How well do first-principles methods describe KNaSe (Pnma)?

### Volume
| source | value | notes |
|---|---|---|
| expt. | 28.00 Å³/atom | diffraction |
| DFT-r2SCAN | 27.95 Å³/atom | calculated |
| DFT-PBEsol | 27.42 Å³/atom | calculated |
| DFT-HSE06 | 28.24 Å³/atom | calculated |
| WC | 27.59 Å³/atom | calculated |
| MACE-MPA-0 (machine-learned potential) | 28.62 Å³/atom | calculated |
| DFT-PBE | 28.87 Å³/atom | calculated |
| r²SCAN+rVV10 | 27.38 Å³/atom | calculated |
| vdW-DF-cx | 28.08 Å³/atom | calculated |